Calculated properties

Q: What does HSE06 hybrid DFT give for Ni2FeSbO6 in R3?
A: The atomic volume is 10.5 A^3/atom.

Q: What does r2SCAN meta-GGA give for lithium hexafluoroplumbate in Fddd?
A: The atomic volume is 13.0 A^3/atom.

Q: What does DFT (PBE) give for KSbS2 in C2/c?
A: The atomic volume is 31.2 A^3/atom.

Q: What does r2SCAN+rVV10 give for NaNi3AlO8 in P-3m1?
A: The atomic volume is 10.2 A^3/atom.

Task: estimate the HSE06+D3 result for NaSbTe2 in R-3m.
Answer: atomic volume 29.1 A^3/atom

As measured, HoPd2Ge2 (I4/mmm) has a volume of 17.78 Å³/atom (diffraction).
Task: estimate the DFT (PBE) result for HoPd2Ge2 in I4/mmm.
Answer: atomic volume 18.5 A^3/atom

Q: What does rev-vdW-DF2 give for KAsSeS in Cc?
A: The atomic volume is 29.5 A^3/atom.

Task: estimate the r2SCAN meta-GGA result for Ir2MnSn in I4/mmm.
Answer: atomic volume 15.4 A^3/atom

Task: estimate the r2SCAN meta-GGA result for Sc4Be3Ge4 in R3m.
Answer: atomic volume 16.5 A^3/atom

Q: What does r2SCAN+rVV10 give for KSi2O4(OH) in P212121?
A: The atomic volume is 13.1 A^3/atom.

Q: What does r2SCANh give for AlSbTe in C2/m?
A: The atomic volume is 35.8 A^3/atom.

Q: What does DFT (PBE) give for V7B6S6 in R-3?
A: The atomic volume is 11.8 A^3/atom.

Task: estimate the r2SCAN meta-GGA result for BaAuSn in Pnma.
Answer: atomic volume 28.9 A^3/atom

Q: What does DFT (PBE) give for Zr3Pt3Sb4 in I-43d?
A: The atomic volume is 21.3 A^3/atom.

Task: estimate the r2SCAN meta-GGA result for CaCo4P3 in P4/mmm.
Answer: atomic volume 12.8 A^3/atom

Experimentally, SiO2 (P3221) has a volume of 12.55 Å³/atom (diffraction).
Task: estimate the r2SCAN meta-GGA result for silicon dioxide in P4122.
Answer: atomic volume 14.4 A^3/atom

Task: estimate the r2SCAN+U result for NiFeVO4 in Pnma.
Answer: atomic volume 10.6 A^3/atom

Task: estimate the r2SCAN meta-GGA result for Fe3Ir3Ga2 in P4/mmm.
Answer: atomic volume 13.2 A^3/atom

Task: estimate the r2SCAN meta-GGA result for K3LuSb2 in Ibam.
Answer: atomic volume 41.7 A^3/atom

Q: What does r2SCAN meta-GGA give for VFeCo2As2 in Pmn21?
A: The atomic volume is 12.8 A^3/atom.

Experiment gives NaF (Fm-3m) a volume of 12.49 Å³/atom (341 K, diffraction).
Q: What does HSE06 hybrid DFT give for sodium fluoride in Pm-3m?
A: The atomic volume is 11.2 A^3/atom.

Q: What does r2SCAN+U give for Co2PtO5 in C2/c?
A: The atomic volume is 10.5 A^3/atom.

Q: What does DFT (PBE) give for KBaHgBi in F-43m?
A: The atomic volume is 38.1 A^3/atom.

Task: estimate the DFT (PBE) result for VReB3 in Cmcm.
Answer: atomic volume 8.8 A^3/atom

Q: What does r2SCAN meta-GGA give for Be2(BF4)F3 in Imm2?
A: The atomic volume is 15.9 A^3/atom.

Q: What does r2SCAN meta-GGA give for SrIn4 in C2/m?
A: The atomic volume is 32.5 A^3/atom.

Q: What does r2SCAN meta-GGA give for Nb3W in Pm-3n?
A: The atomic volume is 17.8 A^3/atom.

Task: estimate the r2SCAN+D4 result for NbI3F2 in P21/m.
Answer: atomic volume 31.7 A^3/atom

Q: What does r2SCAN meta-GGA give for ErS2 in I4/mcm?
A: The atomic volume is 20.0 A^3/atom.

Q: What does r2SCAN+U give for Cs2HgTiF6 in Fm-3m?
A: The atomic volume is 22.3 A^3/atom.

Task: estimate the r2SCAN+rVV10 result for lanthanum tungsten nitride in Pna21.
Answer: atomic volume 12.8 A^3/atom

Task: estimate the r2SCAN+rVV10 result for Cr2CF2 in R3m.
Answer: atomic volume 10.6 A^3/atom